[r2SCAN] CuRh2RuTi8 (I4/mmm): volume per atom = 15 Å³ per atom
[r2SCAN] tetragonal LaVO4 (I41/amd): volume per atom = 15 Å³ per atom; vs measured: LaVO4 (P21/c): volume = 13.90 Å³/atom (293 K, diffraction)
[r2SCAN] HfN4WZr2 (Pmm2): volume per atom = 11 Å³ per atom
[PET-OMAD-S (machine-learned potential)] CdPdRhZn (F-43m): volume per atom = 15 Å³ per atom